Compound & Space group & Case & Theory & Volume [Å^3/atom] & expt. \\
\hline
Ta3Ru5B2 & P4/mbm & - & r2SCAN+rVV10 & 13.1 & - \\
Bi$_{2}$LaLi$_{3}$ & #164 & - & r²SCAN & 24.6 & volume = 24.06 Å³/atom (200 K, diffraction) \\
Bi$_{8}$Y$_{7}$Sr$_{16}$SiO$_{48}$ & #1 & - & r2SCANh & 14.7 & - \\
SnFeNaO$_{4}$ & #62 & - & r2SCAN+U & 11.3 & - \\
CoSc$_{2}$ & #139 & spin-paired calculation & r²SCAN & 18.7 & CoSc2 (I4/mcm): volume = 19.04 Å³/atom (diffraction) \\
TaBi$_{7}$Lu$_{8}$O$_{32}$ & #5 & - & r2SCANh & 12.4 & - \\
Pb$_{3}$Ca$_{5}$ & #193 & - & r²SCAN & 33.1 & - \\
ZnNdSbO & #129 & - & r²SCAN & 20.8 & - \\
CuGa3As2Te2 & P-4m2 & - & r²SCAN & 25.0 & - \\
Ac2ZnIn & Fm-3m & - & r²SCAN & 32.7 & - \\
bixbyite-type Zr$_{2}$ON$_{2}$ & #73 & - & r²SCAN & 13.0 & - \\
GaFe$_{5}$Ge$_{2}$ & #139 & - & r²SCAN & 12.9 & - \\
Bi$_{3}$Sn$_{5}$Zr$_{10}$ & #189 & - & r2SCAN+rVV10 & 22.5 & - \\
ordered InSb$_{0.5}$P$_{0.5}$ & #115 & - & r²SCAN & 30.2 & - \\
m-silver dimolybdate & - & - & r²SCAN & 13.5 & Ag2Mo2O7 (P-1): volume = 13.36 Å³/atom (diffraction) \\
chalcopyrite NaPN2 & I-42d & - & r2SCAN+rVV10 & 10.7 & volume = 10.78 Å³/atom (diffraction) \\
VNi4Zn3 & P4/mmm & - & r²SCAN & 11.6 & - \\
NiLi$_{2}$OF$_{2}$ & #139 & - & r2SCAN+rVV10 & 8.4 & - \\
RhMg$_{2}$ & #139 & - & OFR2 & 16.5 & - \\
In$_{5}$Se & #12 & - & r²SCAN & 27.6 & - \\
ZnAg$_{2}$SiSe$_{4}$ & #7 & - & r2SCAN+rVV10 & 23.8 & - \\
CuMn2O6 & P-31m & - & r2SCAN+U & 9.4 & - \\
Na2CaSnS4 & I-4 & - & r²SCAN & 28.7 & - \\
TmOCl & R-3m & - & vdW-DF3-opt2 & 18.3 & - \\
Ni$_{3}$YGe$_{2}$ & #191 & - & r²SCAN & 14.7 & - \\
GaNb$_{4}$B & #124 & - & GGA-PBEsol & 15.1 & - \\
LaMgPdSi2 & P4/nmm & - & r2SCAN+rVV10 & 19.9 & - \\
In$_{4}$CuAc & #63 & - & r²SCAN & 24.9 & - \\
Si31O60(PO4) & C2 & - & r²SCAN & 14.4 & - \\
Ga$_{2}$BaSi$_{2}$O$_{8}$ & #15 & - & r²SCAN & 14.8 & volume = 14.71 Å³/atom (diffraction) \\
Er$_{5}$Si$_{3}$ & #193 & - & r²SCAN & 23.5 & - \\
Ir$_{4}$CrV$_{3}$ & #65 & - & r²SCAN & 13.7 & - \\